Calculated properties

At the optB88-vdW level, C14H4Te12 (space group P-1) (on the lattice of C14H4Se12) shows a DOS near EF (about ±0.4 eV) of 0.140 states/eV per atom.
According to PBEsol, BaNiS₃ (space group P6₃/mmc, #194) (in the unit cell of BaPdS₃) has a DOS near EF (about ±0.2 eV) of 0.306 states/eV per atom.
According to PBEsol, BaCuPSe₄ (space group I4̄, #82) has a C13 of 26.52 GPa, a C33 of 28.09 GPa, a C44 of 11.43 GPa, a ν_VRH of 0.343, a vL (polycrystal) of 3.123 km s⁻¹ and a polycrystalline shear wave velocity of 1.527 km s⁻¹.
According to PBEsol, ordered Ba₀.₅Ca₀.₅Cu₄P₂ (space group C2/m, #12) ((100) plane strained biaxially by +1.5%) has a V/N of 16.1 Å³/atom.
According to r2SCAN, SbGaBr6 (space group R-3) has a ρ of 4.729 g cm⁻³, a mean NN distance of 2.593 Å, a lattice parameter a of 6.683 Å, a c-axis length of 18.27 Å and an average first-shell bond length around the Br site of 2.559 Å.
According to PBEsol, SiO₂ (space group P2₁/c, #14) ((001) plane strained biaxially by -3%) has a longest Si–neighbour distance in the first coordination sphere of 1.627 Å and an εzz (z normal to the (001) plane) of 0.746 %.
As measured, As (R-3m) has a volume of 21.53 Å³/atom (diffraction). At the r2SCAN+D3(BJ) level, simple cubic As (remark: doubtful) shows a V/N of 19.3 Å³/atom.
According to r2SCAN+rVV10, C₁₄H₂₄N₂NiO₁₅P₄ (space group C2/c, #15) (at p = 2 GPa) has a lowest zone-centre optic mode frequency (negative when imaginary) of 51.65 cm⁻¹.
At the PET-OMat-S (machine-learned potential) level, Co₃AlNi₄ (space group P2/m, #10) shows an E_f of -0.14 eV per atom.
Measurements on Ba2NiF6 (tetragonal, I4/mmm) find an ordered moment of 1.9 μB (for Ni, 4.2 K). According to rSCAN, Ba₂NiF₆ (space group P3̄m1, #164) has a largest atomic spin magnetic moment of 1.741 μ_B.
At the r2SCAN level, Ti₃TaC₃ (space group Cmcm, #63) ((010) plane strained biaxially by +0.8%) shows a longest Ta–neighbour distance in the first coordination sphere of 2.192 Å and an εzz (z normal to the (010) plane) of -0.501 %.
In the lab, Al7As4Sb3 (alloy, F-43m) shows a band gap of 1.64 eV (film, photocurrent spectrum). According to DD-RSH-CAM, Al7As4Sb3 (space group R3) (+1.6% uniaxial strain along [0001]) has a calculated bandgap energy of 1.85 eV.
At the LDA level, LaZn₄Ga₂ (space group Cmmm, #65) (at p = 5 GPa) shows a V/N of 16.2 Å³/atom.
As measured, MoF6 (Pnma) at ambient pressure has a volume of 14.16 Å³/atom (diffraction). According to rev-vdW-DF2, MoF₆ (space group P3̄1m, #162) (at p = 1.5 GPa) has a V/N of 13.3 Å³/atom.
At the HSE06+D3(BJ) level, C2H6Cl5TaTe (space group Cmc21) (at 3 GPa) (remark: doubtful) shows an electron effective mass of 1.89 m0.
According to r2SCAN, Ir₈Ni (space group I4/mmm, #139) ((110) plane strained biaxially by -1%) has a lattice parameter a of 8.102 Å, a c-axis length of 3.787 Å, a ρ of 21.34 g cm⁻³, a mean NN distance of 2.674 Å, a distance from iridium to the closest atom in its first coordination shell of 2.672 Å and a longest Ir–neighbour distance in the first coordination sphere of 2.708 Å.
At the PBEsol level, Sc3CoGa3Ge2 (space group P-62m) shows an E_f of -0.74 eV per atom.
At the optPBE-vdW level, Ni₃PtCu₄ (space group P2/m, #10) (remark: doubtful: it includes the strain energy of another functional's geometry) shows an E_f of -0.01 eV per atom.
At the r2SCAN level, ordered Hf₀.₅Zr₀.₂₅Ti₀.₂₅N (space group C2/m, #12) (biaxially strained by +3% in the (100) plane, cell otherwise fixed) shows a mean NN distance of 2.240 Å, a distance from titanium to the closest atom in its first coordination shell of 2.287 Å and a longest Ti–neighbour distance in the first coordination sphere of 2.296 Å.
According to PBEsol, ordered PbS₀.₂₅Se₀.₅Te₀.₂₅ (space group P4̄m2, #115) has a ρ of 6.011 g cm⁻³, a mean NN distance of 2.918 Å, a lattice parameter a of 4.883 Å, a c-axis length of 13.28 Å and an avg. NN distance at the Pb site (4 neighbors) of 2.956 Å.
At the PBEsol level, Fe₅Co₂Pt (space group R3m, #160) ((0001) plane strained biaxially by +1.5%) shows a V/N of 11.9 Å³/atom.
According to HSE06, CTe₂ (space group Pa3̄, #205) (at p = 2 GPa) has a calculated bandgap energy of 1.26 eV.
According to rev-vdW-DF2+SOC, Ta₃Co₄Al (space group P4/mmm, #123) has a DOS near EF (about ±0.2 eV) of 0.679 states/eV per atom.
At the HSE06+D3 level, C₁₃H₁₀N₄Te₅ (space group C2, #5) ((010) plane strained biaxially by -0.75%) shows a longest C–neighbour distance in the first coordination sphere of 1.416 Å.
At the PBEsol level, Cu₂Ti₃O₈ (space group C2/m, #12) shows a largest atomic spin magnetic moment of 0.561 μ_B.
At the r2SCAN level, ZnSn₂O₅ (space group C2/c, #15) (in the unit cell of ZnGe₂O₅) shows an electron effective mass of 0.32 m0.
According to HSE06, GaB₃NP₃ (space group Pm, #6) has a DOS near EF (about ±0.2 eV) of 0.019 states/eV per atom.
According to AM05, ScZn5 (space group P6/mmm) (remark: doubtful: it includes the strain energy of another functional's geometry) has an E_f of -0.23 eV per atom.
At the r2SCAN level, Ru₃AgCu₄ (space group Cm, #8) (in the unit cell of Co₃AgCu₄) shows a mean NN distance of 2.483 Å and an avg. NN distance at the Ru site (12 neighbors) of 2.575 Å.
According to LDA, ordered RuNiGe₁.₅Si₀.₅ (space group Pm, #6) has a DOS near EF (about ±0.2 eV) of 0.362 states/eV per atom.
At the HSE06 level, ordered Mg₀.₆Hg₀.₂Zn₀.₂Se (space group R3m, #160) shows a V/N of 26.3 Å³/atom.
According to r2SCAN, Cs₄RbCuSb₂ (space group R3̄m, #166) (+2% strain along [11̄00], no Poisson relaxation) (remark: doubtful) has a hole effective mass mh* harmonically averaged over directions of 1.026 m0.